DFT results

Crystal	Symmetry	Case	Theory	Remark	Result	experiment
BaHf4Se8(0001) surface	R-3m, No. 166	-	r²SCAN+rVV10	-	surface energy 0.39 J/m2	-
Bi14CrO24	P1, No. 1	-	HSE06	-	theoretical least direct gap 3.05 eV	-
BiSc(BO3)2(01-12) surface	R-3, No. 148	-	r²SCAN+rVV10	-	surface energy 0.96 J/m2	-
BaFe2O(PO4)2	Pnma	-	r²SCAN+U	-	bulk modulus 77 GPa	-
Nb5AlC2	Immm	-	r2SCAN	-	energy of the cheapest swap of two unlike atoms 1.89 eV	-
Y7Cu3Te12	P1, No. 1	-	r2SCAN	-	energy of formation -1.35 eV/atom	-
Hf2SnN MAX phase	P6_3/mmc, No. 194	-	HSE06	-	theoretical band gap 0.00 eV	-
Ti2Ni3Si	P63/mmc	(10-12) surface, no spin	PBEsol	-	work function 3.86 eV	-
In4SnSe4	Pa-3	-	r2SCAN	-	theoretical band gap 1.31 eV	band gap 1.6 eV (powder, diffuse reflectance UV-visible spectroscopy)
Sc4Ir7Ga6	Im-3m	(111) surface	r²SCAN+rVV10	-	surface energy 1.95 J/m2	-
Ag2CdSnTe4	I-4	-	a search for surface states (r²SCAN+rVV10)	may differ on a face or cut of like energy; a learned potential puts a cut that couldn't be used 0.07 J/m² lower; a narrow gap among heavy atoms, without spin-orbit coupling	theoretical semilocal surface band gap 0.34 eV	-
Zr2As3Se	P4mm, No. 99	-	r²SCAN+rVV10	-	density 6.96 g/cm³; energy above competing phases 34 meV/atom; cohesive energy 5.09 eV/atom; states at Fermi level 0.20 per eV per atom	-